DFT results

crystal; symmetry; system; method; remark; result; experimental value
MnCu₅; #10; +0.75% uniaxial strain along [001]; PBE; -; "lattice parameter a 4.472 Å; length of lattice vector b 2.599 Å; lattice constant c 6.395 Å; theoretical density 8.326 g/cm3; ⟨d_NN⟩ 2.578 Å; shortest bond length from Cu to its first coordination sphere 2.567 Å"; -
ordered Sn₁.₅Si₁.₅N₄; #6; +1.2% biaxial strain in the (010) plane; PET-OMat-S (machine-learned potential); -; atomic volume 13.8 Å^3/atom; -
wurtzite GaSb; P63mc; -; SCAN; -; atomic volume 28.7 Å^3/atom; -
smithsonite (ZnCO₃); -; -2.4% uniaxial strain along [0001]; PBEsol; -; atomic volume 9.2 Å^3/atom; unstrained ZnCO3 (R-3c): volume = 9.39 Å³/atom (diffraction)
ordered Mg₀.₇₅Zn₀.₂₅O; #65; -1.6% uniaxial strain along [010]; PBE; -; atomic volume 9.7 Å^3/atom; -
ScVGe₄; #22; -; rSCAN; doubtful: it includes the strain energy of another functional's geometry; enthalpy of formation -0.25 eV/atom; -
Na₂BaMgP₂O₈; #147; -2.25% biaxial strain in the (0001) plane, other dimensions held; PBE; without LO-TO splitting; highest optical phonon frequency at Γ 1086 cm^-1; -
ordered CoGe₀.₄Si₀.₆; #123; at 8 GPa; PBEsol; -; atomic volume 10.7 Å^3/atom; -